Simulation summary

* TiMgS₃ (space group R-3, No. 148): PBEsol elastic constant C33 122.0 GPa, elastic constant C44 32.54 GPa, Poisson's ratio (Hill average) 0.309, longitudinal speed of sound in a polycrystal 6.467 km/s, transverse speed of sound in a polycrystal 3.397 km/s, elastic Debye temperature 426.1 K
* fluorite-type PtAl2 (space group Fm-3m): PET-OMAD-S (machine-learned potential) (remark: without LO-TO splitting) top optical phonon 295 cm⁻¹
* AlBPSb (space group P3m1, No. 156), same cell size and shape as GaBPSb: rSCAN calculated band gap 0.9 eV
* gamma-CuBr, at 0.5 GPa: PBE volume 23 Å³ per atom [experiment: CuBr (F-43m) at ambient pressure: volume 23.09 Å³/atom (diffraction)]
* VW (space group Pm-3m): r2SCAN calculated band gap 0.0 eV
* NiAlBN (space group P4/nmm, No. 129): r2SCAN (remark: without LO-TO splitting) top optical phonon 1410 cm⁻¹
* CdSe (space group Fm-3m): AM05 mean Fermi velocity 4.311 10⁵ m/s, energy relative to the wurtzite structure 131.7 meV/atom
* Al₃CuAg (space group P3m1, No. 156): PBEsol lowest optical phonon at the zone centre (negative if imaginary) 94.33 cm⁻¹, resistivity from phonons at 300 K (in the basal plane) 11.37 μΩ cm, resistivity from phonons at 300 K (along c) 13.88 μΩ cm, electron-phonon coupling constant λ 0.371, electrons' mean free path at 300 K 11.95 nm